Simulation summary

[DFT-r2SCAN] Hf2YN3 in P-3m1, trigonal, +2% strain along the [0001] axis, no transverse cell relaxation: calculated band-gap energy = 0.00 eV
[DFT-r2SCAN] ordered Hg0.2Cd0.8Se0.4Te0.6 in R3m, rhombohedral, at the lattice parameters of HgZn4Se2Te3: calculated band-gap energy = 0.61 eV
[r2SCAN-L] PtLuGe3 in I4mm, tetragonal: calculated band-gap energy = 0.00 eV
[BEEF-vdW] tungstia in Pbcn, orthorhombic, -1% strain applied along the [100] axis: calculated band-gap energy = 1.57 eV [experimental value: unstrained WO3 (P21/c): band gap 2.8 eV (approximate)]
[DFT-HSE06] Ag2RbFrTe2 in P-3m1, trigonal, under 4.5 GPa: calculated band-gap energy = 1.56 eV
[DFT-HSE06] lanthanum scandium oxide in P-6m2, hexagonal: calculated band-gap energy = 2.92 eV [experimental value: LaScO3 (Pnma): band gap 6.0 eV (onset of optical conductivity)]
[DFT-HSE06] TlWOBr4 in C2/m, monoclinic: calculated band-gap energy = 0.00 eV
[DFT-HSE06] MnNbTe4 in P2/m, monoclinic, at the lattice parameters of IrMnTe4: calculated band-gap energy = 0.00 eV
[DFT-r2SCAN] Ga2N in P6_3mc, hexagonal: calculated band-gap energy = 0.00 eV
[DFT-HSE06] Ir2VTa in I-4m2, tetragonal: calculated band-gap energy = 0.00 eV
[DFT-r2SCAN] GaBiF6 in R-3, rhombohedral: calculated band-gap energy = 5.48 eV
[DFT-r2SCAN] Cd6MgTe7 in R3m: calculated band-gap energy = 1.31 eV